{"compound": "Bi₃Mn₂O₇", "space_group": "Cm", "method": "HSE06", "theoretical band gap [eV]": 1.6}
{"compound": "Cu₂FeGeS₄", "space_group": "Pmn2₁", "method": "HSE06", "theoretical band gap [eV]": 2.1}
{"compound": "Ba2BiSbS5", "space_group": "Cmc21", "method": "HSE06", "theoretical band gap [eV]": 0.7}
{"compound": "CsAt", "space_group": "Pm-3m", "method": "HSE06", "theoretical band gap [eV]": 3.9}
{"compound": "AgZnInF6", "space_group": "P-31c", "method": "HSE06", "theoretical band gap [eV]": 3.6}
{"compound": "Ba₂ScAlSe₅", "space_group": "Cmc2₁", "method": "HSE06", "theoretical band gap [eV]": 2.4}
{"compound": "Sr2FeF6", "space_group": "P21/c", "method": "HSE06", "theoretical band gap [eV]": 4.3}
{"compound": "xenotime-type ScAsO₄", "method": "HSE06", "theoretical band gap [eV]": 6.0}
{"compound": "NiAl₂GeO₆", "space_group": "R3", "method": "HSE06", "theoretical band gap [eV]": 5.5}
{"compound": "RbInGeTe₃", "space_group": "Cmcm", "method": "r2SCAN+rVV10", "theoretical band gap [eV]": 0.7}
{"compound": "β-BiB₃O₆", "space_group": "P2₁/c", "method": "HSE06", "theoretical band gap [eV]": 5.4, "measured": "BiB3O6 (C2): band gap = 4.55 eV (single crystal)"}
{"compound": "BaRhNpS₃", "space_group": "P2₁/m", "method": "r2SCAN", "theoretical band gap [eV]": 0.0}